First-principles data

Sn2SSe, sheet, on the lattice of Pb2SSe | PET-OMAD-S (machine-learned potential) (remark: without LO-TO splitting) | highest optical phonon frequency at Γ 273 1/cm
layered hexagonal ScN, wurtzite-type initial configuration | DFT-PBE (remark: without LO-TO splitting) | highest optical phonon frequency at Γ 496 1/cm [measured: ScN (Fm-3m): highest zone-centre phonon 340.7 cm⁻¹ (film, spectroscopic ellipsometry)]
tetragonal LiCdPO4 (I-4), +1.6% (110) biaxial strain, out-of-plane dimension fixed | DFT-PBE (remark: without LO-TO splitting) | highest optical phonon frequency at Γ 954 1/cm
orthorhombic HfTaTi2Si4 (Pmm2) | MACE-MPA-0 (machine-learned potential) (remark: without LO-TO splitting) | highest optical phonon frequency at Γ 371 1/cm
trigonal GaAl2As2Sb (P3m1) | DFT (LDA) (remark: without LO-TO splitting) | highest optical phonon frequency at Γ 373 1/cm
rhombohedral NaKTaNbO6 (R3) | DFT (LDA) (remark: without LO-TO splitting) | highest optical phonon frequency at Γ 943 1/cm
PtNiCo2 (C2/m) | PET-OMat-S (machine-learned potential) (remark: without LO-TO splitting) | highest optical phonon frequency at Γ 261 1/cm
SnSi2O6 (C2/c) | DFT-PBEsol (remark: without LO-TO splitting) | highest optical phonon frequency at Γ 1095 1/cm
trigonal SnSi3C4 (P3m1) | PET-OMAD-S (machine-learned potential) (remark: without LO-TO splitting) | highest optical phonon frequency at Γ 883 1/cm
B2 RuAl | DFT-PBEsol (remark: without LO-TO splitting) | highest optical phonon frequency at Γ 322 1/cm
VNiSi (F-43m) | PET-OMat-S (machine-learned potential) (remark: without LO-TO splitting) | highest optical phonon frequency at Γ 335 1/cm
tetragonal HfSnO4 (P-4m2), at 3 GPa | DFT-PBE (remark: without LO-TO splitting) | highest optical phonon frequency at Γ 678 1/cm
rhombohedral Mg2TiSiO6 (R3), ε = +3% along [0001], all other strain components zero | MACE-MPA-0 (machine-learned potential) (remark: without LO-TO splitting) | highest optical phonon frequency at Γ 706 1/cm
orthorhombic TaNbAsBi (Imm2) | PET-OMAD-S (machine-learned potential) (remark: without LO-TO splitting) | highest optical phonon frequency at Γ 261 1/cm
monoclinic CaCoCl5 (C2/c) | PET-OMat-S (machine-learned potential) (remark: without LO-TO splitting) | highest optical phonon frequency at Γ 330 1/cm
LiInO2 (R-3m) | DFT-PBEsol (remark: without LO-TO splitting) | highest optical phonon frequency at Γ 812 1/cm
trigonal Ga2AlSb3 (P3m1) | DFT-PBEsol (remark: without LO-TO splitting) | highest optical phonon frequency at Γ 323 1/cm
MgZnGa4O8 (F-43m) | SevenNet-l3i5 (machine-learned potential) (remark: without LO-TO splitting) | highest optical phonon frequency at Γ 644 1/cm
TiW (Cmmm), +1.6% biaxial strain in the (010) plane | DFT-PBE (remark: without LO-TO splitting) | highest optical phonon frequency at Γ 219 1/cm
orthorhombic Sb2S3 (Pnma) | PBE+D3(BJ) (remark: without LO-TO splitting) | highest optical phonon frequency at Γ 325 1/cm
orthorhombic Ta2Nb2VC5 (Imm2) | PET-OMat-S (machine-learned potential) (remark: without LO-TO splitting) | highest optical phonon frequency at Γ 665 1/cm
monoclinic W4Cr3 (C2/m) | MACE-MPA-0 (machine-learned potential) (remark: without LO-TO splitting) | highest optical phonon frequency at Γ 263 1/cm
tetragonal Zr3TiN4 (P4/mmm) | PET-MAD-S 1.6 (machine-learned potential) (remark: without LO-TO splitting) | highest optical phonon frequency at Γ 587 1/cm
rhombohedral HfZr2Al2N5 (R-3m) | PET-MAD-S 1.6 (machine-learned potential) (remark: without LO-TO splitting) | highest optical phonon frequency at Γ 718 1/cm
AsSb3Se2Te4 (Pm) | PET-OMat-S+D3(BJ) (machine-learned potential) (remark: without LO-TO splitting) | highest optical phonon frequency at Γ 181 1/cm
orthorhombic SiGe (Imm2) | GFN1-xTB (tight binding) (remark: without LO-TO splitting) | highest optical phonon frequency at Γ 408 1/cm [measured: Si0.5Ge0.5 (diamond-type random alloy, Fd-3m): highest zone-centre phonon 490 cm⁻¹ (film, 300 K, Raman scattering)]
CsCuI3 (P63/mmc) | PET-OMat-S (machine-learned potential) (remark: without LO-TO splitting) | highest optical phonon frequency at Γ 118 1/cm
MoTe2, freestanding sheet, in-plane εxx = εyy = +3.6% | PET-OMat-S (machine-learned potential) (remark: without LO-TO splitting) | highest optical phonon frequency at Γ 279 1/cm
rock-salt HfO | DFT-PBEsol (remark: without LO-TO splitting) | highest optical phonon frequency at Γ 374 1/cm
orthorhombic Ba3HfSn2O9 (Cmmm) | SevenNet-l3i5 (machine-learned potential) (remark: without LO-TO splitting) | highest optical phonon frequency at Γ 724 1/cm
TiSSe, freestanding sheet | DFT-PBEsol (remark: without LO-TO splitting) | highest optical phonon frequency at Γ 370 1/cm
tetragonal PbTiO3, uniaxial [110] strain of +1.6% | DFT-PBEsol (remark: without LO-TO splitting) | highest optical phonon frequency at Γ 629 1/cm [measured: unstrained PbTiO3 (tetragonal, P4mm): highest zone-centre phonon 794 cm⁻¹ (single crystal, A1(LO3) mode, Raman)]